Computed values

matlockite-type SrClF in P4/nmm; r²SCAN; electronic permittivity 2.76; ionic permittivity 5.37; refractive index 1.66; birefringence 0.017; reflectance below the gap 0.062; electronic polarisability 5.24 Å³ per formula unit [expt.: electronic permittivity 2.71 (in the basal plane), refractive index 1.651 (tetragonal, at 589 nm, in the basal plane)]
Ba3AlP3 in Cmce; HSE; electronic permittivity 7.35; refractive index 2.71; birefringence 0.110; reflectance below the gap 0.213; electronic polarisability 34.3 Å³ per formula unit
Sr2ScAsO6 in Fm-3m; HSE; electronic permittivity 3.83; refractive index 1.96; birefringence 0.000; reflectance below the gap 0.105; electronic polarisability 13.8 Å³ per formula unit
Sr$_{5}$V$_{3}$O$_{12}$Br in P6$_{3}$/m, no. 176; HSE; electronic permittivity 3.27; refractive index 1.81; birefringence 0.009; reflectance below the gap 0.083; electronic polarisability 34.7 Å³ per formula unit
Sr2TeF2 in I4/mmm; HSE; electronic permittivity 4.09; refractive index 2.02; birefringence 0.260; reflectance below the gap 0.115; electronic polarisability 13.8 Å³ per formula unit
Sr$_{7}$CaPt$_{2}$O$_{12}$ in R32, no. 155; r²SCAN; electronic permittivity 4.23; ionic permittivity 9.03; refractive index 2.06; birefringence 0.066; reflectance below the gap 0.120; electronic polarisability 39.7 Å³ per formula unit
SrV$_{2}$O(PO$_{4}$)$_{2}$ in Pnma, no. 62; r2SCAN+U and HSE06; electronic permittivity 3.17; ionic permittivity 6.14; refractive index 1.78; birefringence 0.050; reflectance below the gap 0.079; electronic polarisability 17.6 Å³ per formula unit
AlN in R3m; HSE; electronic permittivity 4.19; refractive index 2.05; birefringence 0.017; reflectance below the gap 0.118; electronic polarisability 2.56 Å³ per formula unit [expt.: AlN (P63mc): electronic permittivity 4.6, refractive index 2.15 (infrared)]